Simulation summary

With r²SCAN, we obtain for the Pb_Ag defect in AgInSe2 (silver indium selenide) [R-3m, #166] (sublattice concentration 1/7) a substitution energy of -0.8 eV.

With PET-MAD-S 1.6 (machine-learned potential), we obtain for Al3ZnTi2 [Cmmm, #65] a bulk modulus B_0 of 101 GPa.

Calculations on Sn substituting for As in AgAl3As2Se2 [P-4m2] (1 in 8) with AM05 (remark: doubtful) yield a net spin magnetisation per cell of 0.333 μ_B and a largest on-site spin moment of 0.111 μ_B.

With HSE06, we obtain for ramsdellite-type titanium dioxide a unit-cell parameter a of 9.428 Å, a lattice constant b of 2.954 Å and a unit-cell parameter c of 4.893 Å. Experimentally, it has a = 9.459, b = 2.958, c = 4.902 Å (diffraction, on the paper's own axes).

Calculations on the Mn_Fe defect in FeRuSrO6 [P312, #149] (sublattice concentration 1/6) with PBEsol (remark: doubtful) yield a substitution energy of -0.7 eV.

Calculations on the Cu_Pt defect in Al3PtY4 [Pmm2, #25] (sublattice concentration 1/4) with r²SCAN+SOC yield a density of states within about 0.4 eV of the Fermi energy of 0.775 states/eV per atom.

With PBEsol, we obtain for Al3Co(10-10) surface [P-3m1, #164] (film thickness 14.6 Å) a density of states within about 0.2 eV of the Fermi energy of 0.593 states/eV per atom, a spin polarization ratio near the Fermi energy of -7.37 % and a largest on-site spin moment of 0.647 μ_B.

Calculations on the As_Sb defect (5-fold site) in a sheet of InSb2S4F (sublattice concentration 1/8) with PBEsol yield a substitution energy of 0.3 eV.

Calculations on the Al_Si defect (site 2 of 4) in Mg3Ba2Si4 [P-1, #2] (sublattice concentration 1/16) with r²SCAN yield a unit-cell parameter a of 4.628 Å, a lattice constant b of 6.503 Å, a unit-cell parameter c of 15.75 Å, an average distance from the impurity site to the 5 nearest atoms of 2.777 Å and a per-atom volume change ΔV/V_0 of 1.054 %.

With LDA, we obtain for IrPdTe3(110) surface [Cmc21, #36] (film thickness 8.0 Å) a density of states within about 0.2 eV of the Fermi energy of 0.587 states/eV per atom.

With PET-OMat-S (machine-learned potential), we obtain for Nb2Ti2C3(001) surface [C2/m, #12] (film thickness 15.8 Å) a γ_surf of 2.0 J/m2.

With r²SCAN+rVV10, we obtain for the Br_Te defect (3-fold site) in In3Te4 [R-3m, #166] (sublattice concentration 1/16) (remark: doubtful) a density of states within about 0.4 eV of the Fermi energy of 0.232 states/eV per atom.

Calculations on MgZn3Ga2P2N8 [P1] with PET-OMAD-S+D3(BJ) (machine-learned potential) yield a modulus of rigidity (Hill average) of 94.50 GPa, a Young's modulus E in the Hill approximation of 242.7 GPa, a maximum zone-centre vibrational frequency of the computational cell of 931.3 cm⁻¹, an energy relative to the composition-weighted average of Mg2GaPN4 and Zn2GaPN4 in their Pmn21 forms of -2.531 meV per atom, a Hill-averaged Poisson ratio of 0.284 and a polycrystalline longitudinal sound velocity of 7.704 km s⁻¹.

Calculations on SnNiSb(0001) surface [R-3m, #166] (film thickness 7.0 Å) with LDA yield a calculated bandgap of 0.0 eV.

Calculations on the Ti_Hf defect (7-fold site) in Sn3AgHf5 [P63/mcm, #193] (sublattice concentration 1/20) with HSEsol yield a density of states within about 0.4 eV of the Fermi energy of 0.543 states/eV per atom.

Calculations on the La_Ba defect in Rh3BaGe2 [P6/mmm, #191] (sublattice concentration 1/6) with HSE06 yield a density of states within about 0.4 eV of the Fermi energy of 0.261 states/eV per atom.